At the LDA level, Y2GaAlN4 (Pmm2) shows a mean electron mass of 0.58 m_e.
At the rev-vdW-DF2 level, Ge4SSeTe2 (Pm) (remark: doubtful: the gap is so narrow that the bands may be inverted) shows a mean electron mass of 0.29 m_e.
According to PBEsol, LaInV2O8 (I-4m2) has a mean electron mass of 1.58 m_e.
According to PBE, Li2NbBiO6 (R-3) (+1.5% uniaxial strain along [0001]) has a mean electron mass of 0.69 m_e.
At the PBE level, Ba3Hf2SnO9 (Pmmm) (on the lattice of Ba3Ti2SnO9) shows a mean electron mass of 0.46 m_e.
According to PBEsol, HfZr3O8 (C222) (+3% isotropic strain within the (100) plane) has a mean electron mass of 0.66 m_e.
At the r²SCAN+D3(BJ) level, In2Ga2Se3Te (P3m1) (remark: doubtful: the gap is so narrow that the bands may be inverted) shows a mean electron mass of 0.12 m_e.
According to PBE, Y3TaO7 (Cmcm) (remark: doubtful: the result may have an error that comes from the set-up or the analysis) has a mean electron mass of 1.44 m_e.
According to PBEsol, CaMgAsI (Pmm2) has a mean electron mass of 0.20 m_e.
At the PBE level, WMo3O12 (Pm) shows a mean electron mass of 0.87 m_e.
According to LDA, In4GaP5 (I-4m2) has a mean electron mass of 0.05 m_e.
According to r²SCAN, a nanosheet of TiBr2 (lattice fixed to that of ZrBr2) (remark: doubtful: the gap is so narrow that the bands may be inverted) has a mean electron mass of 2.67 m_e.
At the PBEsol level, K5CuSe3 (P-62m) shows a mean electron mass of 0.24 m_e.
At the LDA level, Tl2ClBr (P4mm) (remark: doubtful) shows a mean electron mass of 0.16 m_e.
According to LAK, SnGeSi2O8 (Cmm2) (-3% isotropic strain within the (001) plane) has a mean electron mass of 0.35 m_e.
According to PW91, LiAgCl2 (Pmn21) has a mean electron mass of 0.44 m_e.
According to GFN1-xTB (tight binding), GeSi4C5 (R3m) (lattice fixed to that of SnSi4C5) has a mean electron mass of 0.57 m_e.
According to LDA, moschelite (HgI) (I4/mmm) has a mean electron mass of 0.19 m_e.
According to r²SCAN+rVV10, Pb2ZrSnO6 (P4/mmm) has a mean electron mass of 0.29 m_e.
According to optB88-vdW+U, Ta3VO10 (Pm) (at a pressure of 20 GPa) (remark: doubtful) has a mean electron mass of 1.54 m_e.
At the PBEsol level, YAl7N8 (P3m1) (remark: doubtful) shows a mean electron mass of 1.05 m_e.
At the LDA level, Sc2Ge2S5 (P-3m1) shows a mean electron mass of 0.36 m_e.
According to PBE, LuSi2NbO8 (I-4m2) (remark: doubtful) has a mean electron mass of 2.16 m_e.
At the PBE+D3(BJ) level, WZ InP shows a mean electron mass of 0.06 m_e. Experimentally, InP (P63mc) has an electron mass of 0.078 m_e (nanostructure, along c, magneto-photoluminescence up to 29 T).
At the LDA level, W4S3Se5 (P3m1) (-1% isotropic strain within the (0001) plane) (remark: doubtful) shows a mean electron mass of 0.51 m_e.
At the PBEsol level, K2ClBr (C2/m) (shear strain of +2.25% between the [100] and [010] directions) shows a mean electron mass of 0.40 m_e.
At the vdW-DF level, SnZnGe2N4 (Cm) (remark: doubtful: the gap is so narrow that the bands may be inverted) shows a mean electron mass of 0.43 m_e.
According to LAK, K2PbBr6 (P4/mnc) has a mean electron mass of 0.40 m_e.
According to PBEsol, CsLi2Sb (Fm-3m) has a mean electron mass of 0.38 m_e.
According to WC, MgCdSSe (R3m) has a mean electron mass of 0.15 m_e.
According to PBEsol, NaGeI3 (P21/m) (remark: doubtful: it relaxed to a cell whose proportions differ from the given one's by over 8%) has a mean electron mass of 0.27 m_e.
According to PBEsol, Mo4SSe5Te2 (P3m1) (P3m1 order with 12% unlike pairs) (remark: doubtful: the gap is so narrow that the bands may be inverted) has a mean electron mass of 0.61 m_e.